According to r²SCAN, SnCsF3 (R3c) has an atomic volume of 22.8 A^3/atom. Experimentally, SnCsF3 (P21/c) has a volume of 22.72 Å³/atom (296 K, diffraction).
According to rVV10, C16H12Te2 (P21/c) (remark: doubtful: the cell isn't fully relaxed) has an atomic volume of 11.9 A^3/atom.
At the SevenNet-l3i5 (machine-learned potential) level, SrLaZn2Si2 (P-3m1) shows an atomic volume of 23.4 A^3/atom.
According to LDA, ScIrBa2O6 (Fm-3m) (remark: doubtful) has an atomic volume of 12.9 A^3/atom.
At the r²SCAN level, Ruddlesden–Popper Ti2Sr3O7 (I4/mmm) (under biaxial strain of -1.5% in the (110) plane) shows an atomic volume of 12.7 A^3/atom. Experiment gives unstrained Ti2Sr3O7 (I4/mmm) a volume of 12.92 Å³/atom (diffraction).
At the LDA level, Rh2NpGe2 (I4/mmm) shows an atomic volume of 16.6 A^3/atom.
At the TM level, GaZnTi2 (P4/mmm) (under biaxial strain of +2.4% in the (001) plane) shows an atomic volume of 15.3 A^3/atom.
According to r²SCAN, Al4PtNiCo4Ir2Ti4 (I-42m) (+2% [001] uniaxial strain) has an atomic volume of 13.5 A^3/atom.
At the PBEsol level, Zn2CaBa (R3m) shows an atomic volume of 31.9 A^3/atom.
At the PET-MAD-S 1.6 (machine-learned potential) level, GaAlAg2Se4 (I-4) (under biaxial strain of -0.8% in the (001) plane) shows an atomic volume of 24.6 A^3/atom.
According to PBEsol, ZrTiCN (P4/mmm) has an atomic volume of 11.0 A^3/atom.
According to PBEsol, Cu2AgO4 (P-1) (P-1 ordering, 67% unlike pairs) has an atomic volume of 12.6 A^3/atom.